{"compound": "tetragonal Ba2Au3Sn4As", "space_group": "P-4m2", "method": "rMS-RPBEl", "mean density of states in a window of roughly ±0.2 eV centred on E_F [states/eV per atom]": 0.409}
{"compound": "Sn10SSeTe8", "space_group": "C2/m", "method": "PET-OMat-S (machine-learned potential)", "E_f [eV atom⁻¹]": -0.30}
{"compound": "hexagonal NbNiAs", "space_group": "P-62m", "method": "SevenNet-0 (machine-learned potential)", "remark": "without LO-TO splitting", "top zone-centre optical mode [cm^-1]": 235}
{"compound": "rhombohedral Re3ZrS4Te4", "space_group": "R3m", "method": "MACE-MPA-0 (machine-learned potential)", "E_f [eV atom⁻¹]": -0.57}
{"compound": "orthorhombic Zr2VGe6", "space_group": "C222", "method": "HSEsol", "calculated bandgap energy [eV]": 0.00}
{"compound": "RuRhCo2Al4", "space_group": "I4/mmm", "method": "PET-OMat-S (machine-learned potential)", "bulk elastic modulus [GPa]": 182}
{"compound": "Na5H4F", "space_group": "R-3m", "system": "-0.5% biaxial strain in the (0001) plane", "method": "HSE06", "calculated smallest valence-to-conduction band gap at the same k-point [eV]": 5.457, "strain-induced change in total energy [meV per atom]": 0.180, "average in-plane normal stress (+ tensile, − compressive) [GPa]": -0.349}
{"compound": "C11b Cr2Al", "space_group": "I4/mmm", "system": "+1.5% uniaxial strain along [001]", "method": "LDA", "mean atomic volume [Å^3/atom]": 12.0}
{"compound": "L12 Pt3In", "space_group": "Pm-3m", "system": "uniaxial [110] strain of -1.6%", "experiment": "unstrained Pt3In (Pm-3m): volume 15.86 Å³/atom (diffraction)", "method": "r2SCAN", "mean atomic volume [Å^3/atom]": 16.1}
{"compound": "orthorhombic PdNiCuSn", "space_group": "Pmmm", "system": "strained +1.2% in shear between [001] and [010]", "method": "MACE-MPA-0 (machine-learned potential)", "remark": "without LO-TO splitting", "top zone-centre optical mode [cm^-1]": 205}
{"compound": "tetragonal HfVO4", "space_group": "I41md", "system": "uniaxial [100] strain of +1.5%", "method": "MACE-MPA-0 (machine-learned potential)", "mean atomic volume [Å^3/atom]": 11.7}
{"compound": "monoclinic In5AlNAs5", "space_group": "Cm", "method": "PET-OMat-S (machine-learned potential)", "Debye temperature from elastic constants [K]": 252.2}
{"compound": "kesterite Cu2ZnGeTe4", "system": "uniaxial [001] strain of +1%", "method": "optPBE-vdW", "mean atomic volume [Å^3/atom]": 28.7}
{"compound": "orthorhombic C2N2Te", "space_group": "Cmce", "method": "optPBE-vdW", "mean atomic volume [Å^3/atom]": 22.7}
{"compound": "Hf3FeRh2", "space_group": "P4/mmm", "system": "+1.2% biaxial strain in the (001) plane", "method": "MS-B86bl", "mean density of states in a window of roughly ±0.2 eV centred on E_F [states/eV per atom]": 0.698, "spin polarization around the Fermi energy [%]": 22.74, "largest local magnetic moment (spin contribution) [μB]": 1.286}
{"compound": "orthorhombic CrMoAs2", "space_group": "Pmc21", "system": "at 12 gigapascals", "method": "r2SCAN", "a-axis length [Å]": 3.220, "cell parameter along the b axis [Å]": 6.150, "lattice parameter c [Å]": 5.737, "mass density [g cm⁻³]": 8.706, "average nearest-neighbor distance ⟨d_NN⟩ [Å]": 2.415, "shortest Cr–neighbor distance in the first coordination shell [Å]": 2.374}
{"compound": "Zr2SnS6", "space_group": "P-3m1", "system": "-1.2% biaxial strain in the (0001) plane", "method": "HSE06+D3", "strain perpendicular to the (0001) plane [%]": 0.558}
{"compound": "monoclinic Cu4ZnCdSn2S8", "space_group": "C2", "system": "(001) in-plane biaxial strain of +2%", "method": "PET-OMat-S (machine-learned potential)", "mean atomic volume [Å^3/atom]": 21.5}
{"compound": "La2MnAlO6", "space_group": "R-3", "method": "r2SCAN", "net magnetization [μB per atom]": 0.40}
{"compound": "orthorhombic Ag3Cu3Sn2", "space_group": "Pmmm", "method": "rev-vdW-DF2", "remark": "doubtful: it includes the strain energy of another functional's geometry", "E_f [eV atom⁻¹]": 0.08}
{"compound": "monoclinic MnSn2O2Cl2", "space_group": "C2/m", "system": "two-up, one-down spin sequence", "method": "MS1", "calculated bandgap energy [eV]": 1.46}
{"compound": "monoclinic Cr2TaNbC4", "space_group": "P2/m", "method": "vdW-DF2", "remark": "doubtful: it includes the strain energy of another functional's geometry", "E_f [eV atom⁻¹]": -0.18}
{"compound": "orthorhombic Ga3AlP3As", "space_group": "Pmm2", "method": "PBEsol", "bulk elastic modulus [GPa]": 81}
{"compound": "Sn6H16O4P2", "space_group": "P-1", "system": "+0.75% biaxial strain in the (100) plane", "method": "r2SCAN+D3(BJ)", "mean atomic volume [Å^3/atom]": 15.4}
{"compound": "tetragonal Fe3N2", "space_group": "I4/mmm", "system": "nonmagnetic calculation", "method": "PBEsol+SOC", "calculated bandgap energy [eV]": 0.00}
{"compound": "tetragonal In2Al4P3Sb3", "space_group": "P-4m2", "method": "PET-MAD-S 1.6+D3(BJ) (machine-learned potential)", "mean atomic volume [Å^3/atom]": 26.0}
{"compound": "hexagonal MoCo7", "space_group": "P-6m2", "method": "MS-B86bl", "remark": "doubtful", "calculated bandgap energy [eV]": 0.00}
{"compound": "monoclinic CH3F", "space_group": "P21/c", "method": "HSE06+D3(BJ)", "calculated bandgap energy [eV]": 8.90}
{"compound": "tetragonal ScPdAs2", "space_group": "P4/nmm", "method": "PET-OMat-S (machine-learned potential)", "E_f [eV atom⁻¹]": -0.75}
{"compound": "rhombohedral IrCo2Ni2Si10", "space_group": "R3m", "method": "r2SCAN", "mean atomic volume [Å^3/atom]": 13.2}
{"compound": "triclinic C10H4Cl2N2S", "space_group": "P-1", "system": "at 6 gigapascals", "method": "HSE06+D3", "remark": "doubtful", "directional harmonic mean hole mass ⟨1/m_h*⟩⁻¹ [mₑ]": 0.981}
{"compound": "NiIrCu6", "space_group": "P4/mmm", "system": "+2% biaxial strain in the (001) plane", "method": "PBEsol", "calculated bandgap energy [eV]": 0.00}